Calculated properties

Crystal & Space group & Theory & Result & experiment \\
\hline
Cs2CrBrCl5 & No. 42 & hybrid DFT (HSE06) & calculated least direct gap 0.28 eV & - \\
C16H15ClN2O & No. 2 & r2SCAN with spin–orbit coupling & r2SCAN gap with the coupling 1.87 eV & - \\
Ba2MnAu3Sb4 & No. 115 & r2SCAN+rVV10 & volume 26.4 Å³/atom & - \\
CaLaAuIn & No. 216 & DFT (r2SCAN) & nearest neighbours (Ca–In) 3.30 Å; nearest neighbours (La–Au) 3.30 Å & - \\
BaSnP2Se8 & No. 147 & r2SCAN+rVV10 & volume 26.4 Å³/atom & - \\
RbPuCl5 & C2/c & r2SCAN+rVV10 & hole mass (at 6° from the normal to the ab plane) 3.4 m_e; hole mass (along b) 3.7 m_e; hole mass (at 6° from a) 8.8 m_e & - \\
NbB & Pnma & DFT (r2SCAN) & interband ε2 (3 eV) 16; interband ε2 (5 eV) 13 & - \\
SrF2 (strontium fluoride) & No. 62 & DFT (r2SCAN) & bulk over shear modulus 2.50; longitudinal sound speed 4.89 km/s; transverse sound speed 2.50 km/s; mean sound speed 2.80 km/s; Debye temperature 340 K; minimum lattice thermal conductivity 0.92 W/(m K) & SrF2 (Fm-3m): transverse speed of sound = 2.852 km/s (260 K, Hill average of single-crystal elastic constants), Debye temperature = 380 K (from elastic constants, ultrasonic elastic constants at low temperature); SrF2 (fluorite, Fm-3m): longitudinal speed of sound = 5.435 km/s \\
Tl2YBiSe4 & No. 10 & r2SCAN shifted to the HSE06 gap with spin–orbit coupling & refractive index at 589 nm (along b) 4.30; refractive index at 589 nm (at 30° from c) 4.49; refractive index at 589 nm (at 12° from a) 4.47 & - \\
NbMn2Pd8 & No. 12 & DFT (r2SCAN) & mean Bader basin volume (Nb) 12.7 Å³; mean Bader basin volume (Mn) 11.3 Å³; mean Bader basin volume (Pd) 16.3 Å³ & - \\
Li4ZnTeO6 & No. 5 & DFT (r2SCAN) & formation energy -1.87 eV/atom & - \\
K2MnGeTe4 & No. 121 & r2SCAN+rVV10 & electron density of states mass 0.38 m_e; effective density of conduction states at 300 K 5.9e+18 per cm³; distance to the next conduction band of its spin 0.84 eV; hole mass 1.4 m_e; hole density of states mass 3.8 m_e; effective density of valence states at 300 K 1.9e+20 per cm³ & - \\